Calculated properties

| crystal | symmetry | system | experiment | method | remark | result |
|---|---|---|---|---|---|---|
| K3NbTe4 | I-43m | - | - | r²SCAN+rVV10 | - | magnetic moment 0.0 μB/atom |
| AlTaO4 | I4_1md | - | - | r2SCAN | - | formation energy -3.2 eV/atom |
| BaMn4F11 | P21 | - | - | r2SCAN | - | density 4.21 g/cm³; energy above competing phases 24 meV/atom; cohesive energy 4.67 eV/atom |
| LiCuFe3Se4 | P-43m | - | - | r2SCAN | the magnetic order is undecided | largest atomic moment 3.29 μB; magnetisation 0.24 T |
| RbFe4Sb12 | Im-3 | - | - | r2SCAN | - | bulk modulus 64 GPa |
| FePtSi2 | P2_1/m | j: 0.4, double counting: fixed, bands: pbesol, kelvin: 600 | - | PBEsol+DMFT at 600 K with J = 0.4 eV and a fixed double counting, paramagnetic | - | paramagnet's gap by DMFT 0.0 eV; mass enhancement by DMFT 1.80; electronic heat capacity coefficient γ by DMFT, per formula unit 18.9 mJ/(mol K²); paramagnet's largest lasting local moment along one axis by DMFT 0.40 μB; largest instantaneous local moment along one axis by DMFT 1.57 μB |
| Nb7Ge | P4/nmm | - | - | r2SCAN | - | volume 18 Å³/atom |
| MgNi3P2 | Pmmn | - | - | r2SCAN | - | density 5.81 g/cm³; energy above competing phases 6 meV/atom; cohesive energy 4.34 eV/atom; states at Fermi level 0.61 per eV per atom |
| VO2F | P1 | - | - | r2SCAN | - | shear modulus 41 GPa; Young's modulus 85 GPa |
| MoTe | P6_3/m | - | - | r²SCAN+rVV10 | - | formation energy -0.2 eV/atom |
| YScMnNiIr | Pnma | - | - | r2SCAN | - | computed band gap 0.0 eV |
| Mg2Sn3O8 | P6_3mc | - | - | an optimally tuned hybrid (PBE-based) | - | tuned share of exact exchange at short range 26.7 %; spread of the Wannier function that it's tuned on 0.92 Å² |
| Cs4MnAs2S8 | P-1 | - | volume 32.19 Å³/atom (293 K, diffraction) | HSE06 | - | volume 33 Å³/atom |
| Li2SrIn2Ge2 | R-3m | - | - | r2SCAN | - | volume 22 Å³/atom |
| Ba6Hf4ReTcO18 | P2/m | - | - | r2SCAN | - | formation energy -3.2 eV/atom |
| K2Hg3Sn2 | R-3m | (0001) surface | - | r²SCAN+rVV10 | - | surface energy 0.3 J/m2 |
| TiTaBi2 | C2/m | - | - | PET-MAD, harmonic, on a structure that the potential relaxed and DFT didn't | - | lowest optical phonon at Γ (negative if imaginary) by a learned potential 5 cm⁻¹; highest phonon at Γ without the LO shift by a learned potential 224 cm⁻¹; lowest phonon among the waves that double the cell (negative if imaginary) by a learned potential 3 cm⁻¹; most imaginary phonon (negative, or 0 if there is none) by a learned potential 0 cm⁻¹; top of the phonon spectrum by a learned potential 227 cm⁻¹; mean phonon frequency by a learned potential 115 cm⁻¹ |
| Cu3Os4O12 | Im-3 | - | - | r2SCAN | - | formation energy -1.0 eV/atom |
| Cu16Be3Al2 | Fm-3m | - | - | r2SCAN | - | density 7.63 g/cm³; energy above competing phases 58 meV/atom; cohesive energy 3.90 eV/atom; states at Fermi level 0.33 per eV per atom |
| Ba2AgTaO5 | Pnna | - | - | r2SCAN | - | magnetic moment 0.0 μB/atom |
| Cu3AlAs2 | C2/m | - | - | r²SCAN+rVV10 | - | magnetic moment 0.0 μB/atom |
| Pd8InBi2 | Immm | - | - | r2SCAN | - | shear modulus 38 GPa; Young's modulus 103 GPa |
| Mn2Cu | Immm | - | - | r2SCAN | - | shear modulus 63 GPa; Young's modulus 155 GPa |
| Mn2Hf3MoN3 | P4/mmm | - | - | r2SCAN | - | shear modulus 122 GPa; Young's modulus 308 GPa |
| ThSi | Cmcm | - | ThSi (Pnma): volume 24.08 Å³/atom (diffraction) | the RPA on the volume (on r²SCAN's orbitals) | - | volume by the RPA 24.18 Å³ per atom |
| CaPdO2 | P4_2/m | - | - | a learned potential, on a structure that the potential relaxed and DFT didn't | - | volume by a learned potential, on a structure that it relaxed and DFT didn't 13.86 Å³ per atom; formation energy by a learned potential, on a structure that it relaxed and DFT didn't -1.835 eV per atom; energy above rivals by a learned potential, on a structure that it relaxed and DFT didn't 166 meV per atom |
| MgNb2RuSe6 | Pmn2_1 | - | - | r²SCAN+rVV10 | - | volume 20 Å³/atom |
| SrLa2Fe2O7 | I4mm | - | - | HSE06 fit to orders, Monte Carlo | classical, and 663 K with the quantum factor | Néel temperature by the fit to orders in HSE06 474 K |
| MgIn2SiN4 | Pmn21 | - | - | r2SCAN | - | magnetic moment 0.0 μB/atom |
| Ca5CAs2 | C2/m | - | - | r2SCAN | the magnetic order is undecided | magnetic moment 0.0 μB/atom |
| Mn2TiWO6 | P2_1/c | - | - | r²SCAN+U | - | bulk modulus 205 GPa |
| CaCu3O4 | Pm-3n | - | - | r2SCAN | - | largest atomic moment 0.52 μB; magnetisation 0.00 T; lead of parallel spins over the best other order -52 meV per magnetic atom |